Simulation summary

[DFT (r2SCAN)] Rb2NaGaI4 in P2/m: mean distance d_avg of the 6 nearest atoms from the Rb site = 3.646 Å
[PET-OMat-S (machine-learned potential)] Mn2InGa2 in Cmmm (remark: not the ground state): compression modulus = 60 GPa
[PET-MAD-S 1.6 (machine-learned potential)] Y2LuRu2In in I4/mmm: Voigt–Reuss–Hill shear modulus = 46.06 GPa, E_VRH = 117.9 GPa, ω_max(Γ) of the simulation cell = 209.2 cm⁻¹, ΔE_mix vs. P4/mmm Y3Ru2In and P4/mmm Lu3Ru2In = 9.023 meV/atom, isotropic Poisson ratio (VRH) = 0.280, polycrystalline P-wave velocity = 4.154 km s⁻¹
[DFT (r2SCAN)] LaMg6In2 in P4/mmm, cell parameters taken from SrMg6In2: lowest q = 0 optical phonon frequency ν_opt (minus sign if imaginary) = 59.05 cm⁻¹
[DFT (PBEsol)] BaAu2Ge2 in I4/mmm: ρ_calc = 10.14 g/cm³, ⟨d_NN⟩ = 2.803 Å, unit cell dimension a = 4.598 Å, cell parameter along the c axis = 10.48 Å, mean distance d_avg of the 4 nearest atoms from the Au site = 2.646 Å
[MGGAC] MoAlO4 in Cmmm, cell parameters taken from MoInO4: magnetic moment = 0.17 Bohr magnetons per atom
[DD-RSH-CAM] Ge2N2O in Cmc21, +0.8% biaxial strain in the (001) plane: calculated smallest direct gap = 5.755 eV
[DFT (PBEsol)] AgAu2TlTiS4 in P-42m: average electronic part of the relative permittivity = 8.085, polarization-averaged long-wavelength refractive index = 2.844
[DFT (r2SCAN)] Co2B in I4/mcm, +0.8% biaxial strain in the (001) plane: near-Fermi-level density of states (DOS, window half-width ≈ 0.2 eV) = 0.519 states/eV per atom, spin polarization near E_F = -57.74 %, maximum local spin moment = 1.450 μB, energy difference ΔE with respect to the unstrained lattice = 1.721 meV/atom, direction-averaged in-plane stress σ_ip (positive for tension) = 3.726 GPa; vs experiment: unstrained Co2B (I4/mcm): ordered moment 0.81 μB (single crystal, for Co, magnetometry)
[CHGNet 0.3.0 (machine-learned potential)] TiFe2Co2Au in Imm2, -1% (001) biaxial strain: energy difference ΔE with respect to the unstrained lattice = 0.627 meV/atom, direction-averaged in-plane stress σ_ip (positive for tension) = -0.852 GPa
[B1WC] BaGaPO in P3m1: calculated smallest direct gap = 2.490 eV
[DFT (r2SCAN)] BaIn2S2Se2 in Cccm: mean atomic volume = 30.4 Å3/atom